When ThSe in Fm-3m is calculated with r2SCAN, the formation energy from the elements is -1.72 eV per atom.
When Fe2O(PO4) in C2/c is calculated with derived from the RPA on the spins' coupling (on r²SCAN+U's orbitals), the RPA energy of the ferromagnetic state relative to the most stable antiparallel order is 48 meV per magnetic atom.
We ran r²SCAN+rVV10 on the PdSe6I2 (-1 1 2) surface in P-1 and found that its surface energy is 0.33 J/m2.
We ran r2SCAN on cubic vanadium monocarbide and found that its magnetization M is 0.00 μ_B/atom.
We ran an optimally tuned hybrid (PBE-based) on BaTiOF4 in Pbcm and found that its tuned amount of Fock exchange in the short range is 23.9 % and its spread of the Wannier function used for tuning is 1.23 Å².
We ran r²SCAN with independent particles and HSE06's gap, at long wavelengths on Y2TiWO8 in C2 (gap: HSE06, wavelength: 589, thickness: 500) and found that its zero-frequency IPA refractive index n(0) is 2.12 and its independent-particle birefringence Δn in the long-wavelength limit is 0.114.
We ran r2SCAN on the palladium diarsenide (1 0 0) surface in C2/c and found that its surface energy is 0.84 J/m2.
We ran r2SCAN on Y2Co3P4 in Cmce (remark: the magnetic order is undecided) and found that its largest local moment is 1.23 μ_B, its μ_0M_s is 0.12 T, its unsigned degree of spin polarisation at EF is 6 % and its energy of the lowest non-ferromagnetic order relative to the ferromagnetic state is -6 meV per magnetic atom.
When Mn2ZnN in Cmcm is calculated with r2SCAN, the V/N is 11.8 Å^3/atom.
We ran the RPA on formation and cohesion (on r²SCAN's orbitals) on Ru2FeSi in R-3m and found that its energy of formation from the elements within the RPA is -0.321 eV per atom and its E_coh (RPA) is 5.78 eV per atom.
We ran r2SCAN on aluminum monoxycarbide in R-3m and found that its shear modulus is 137 GPa and its Young's modulus of elasticity is 335 GPa.
When Sr3(AsO4)2 in R-3m is calculated with HSE06, the magnetization M is 0.00 μ_B/atom.
We ran PBEsol+DMFT at 600 K with a fixed double counting on VMnGa5 in P4/mbm (double counting: fixed, bands: pbesol, kelvin: 600) and found that its minimum of the magnetic-ion character at the VBM and at the CBM (DMFT, 0 if gapless or if the gap is set by a wide band) is 0.00 % and its average long-lived magnetic moment of the Mn atoms from DMFT is 2.43 μ_B.
When Cr2F5 in C2/c (transition: Néel) is calculated with HSE06 fit to orders, the θCW (HSE06, fit to magnetic configurations) is -38 K. In experiments on Cr2F5 (C2/c), the Curie-Weiss temperature is -95 K (from the magnetic susceptibility).
When rhombohedral lanthanum tungsten nitride is calculated with r2SCAN, the V/N is 13.0 Å^3/atom.
When Bi10Se3 in R-3m is calculated with r²SCAN+rVV10, the density is 9.02 g/cm^3, the formation energy with respect to competing phases is 8 meV per atom, the cohesive energy Ec is 2.72 eV per atom and the electronic density of states at the Fermi level N(EF) is 0.07 per eV per atom.
We ran r2SCAN on the Ti3Pt (2 2 1) surface in Pm-3n and found that its workfunction is 3.65 eV.
We ran HSE06 on CaMnSe2 in P3m1 and found that its computed energy band gap is 2.84 eV.
When Ca4ZnO5 in R-3m is calculated with r²SCANh, the magnetization M is 0.00 μ_B/atom.
We ran r²SCAN+rVV10 on InBi in F-43m and found that its bulk modulus B0 is 38 GPa.
We ran r²SCAN+U on the Li5Ni2Fe5O12 (1 3 1) surface in P2/m and found that its ionization potential is 5.01 eV.
We ran r2SCAN on Ba4Fe4O11 in Amm2 and found that its density is 6.27 g/cm^3, its formation energy with respect to competing phases is 21 meV per atom and its cohesive energy Ec is 5.33 eV per atom.
When Ba2HBr2F in P4/nmm is calculated with HSE06, the computed energy band gap is 4.62 eV.
We ran r2SCAN on Ni3Ir13 in Amm2 and found that its shear modulus is 137 GPa and its Young's modulus of elasticity is 361 GPa.